{"formula": "C₁₄H₈S₂", "sg": "P2₁/c", "xc": "HSE06+D3(BJ)", "computed VBM–CBM gap [eV]": 3.42, "experiment": "optical gap 3.25 eV (powder, absorption edge in diffuse reflectance)"}
{"formula": "ZnS (zinc sulfide)", "sg": "P3m1", "xc": "DFT (r2SCAN)", "computed VBM–CBM gap [eV]": 2.71, "experiment": "ZnS (phase not stated): band gap 3.68 eV (300 K)"}
{"formula": "NdVO₃", "sg": "Pm3̄m", "xc": "PBEsol+DMFT", "remark": "4f levels left out", "computed VBM–CBM gap [eV]": 0.00}
{"formula": "β-TiIr", "sg": "Pm3̄m", "xc": "DFT (LDA)", "computed VBM–CBM gap [eV]": 0.00, "experiment": "TiIr (phase not stated): band gap 0 eV (a metal, no gap)"}
{"formula": "NiTaF₆", "sg": "C2/m", "xc": "rev-vdW-DF2", "computed VBM–CBM gap [eV]": 0.33}
{"formula": "SrLaN", "sg": "P4/nmm", "xc": "DFT (r2SCAN)", "computed VBM–CBM gap [eV]": 0.00}
{"formula": "Li₃BiTe₄", "sg": "I4/mmm", "xc": "DFT (LDA)", "computed VBM–CBM gap [eV]": 0.00}
{"formula": "C5H6N2O5", "sg": "P-1", "xc": "DFT (LDA)", "computed VBM–CBM gap [eV]": 2.37}
{"formula": "Sc4AlSiNO8", "sg": "P21/c", "xc": "hybrid DFT (HSE06)", "computed VBM–CBM gap [eV]": 5.34}
{"formula": "cyclododecasulfur (sulfur)", "case": "under biaxial strain of +2.4% in the (010) plane, other dimensions fixed", "xc": "evGW0@r²SCAN", "computed VBM–CBM gap [eV]": 3.98, "experiment": "unstrained S (orthorhombic, Fddd): band gap 2.6 eV"}
{"formula": "Zr₃Sb₄", "sg": "I4/mmm", "xc": "vdW-DF2", "computed VBM–CBM gap [eV]": 0.00}
{"formula": "CsSrH₃", "sg": "Pm3̄m", "case": "uniaxial strain ∥ [001]: -1%", "xc": "HSE06@PBE", "computed VBM–CBM gap [eV]": 3.77}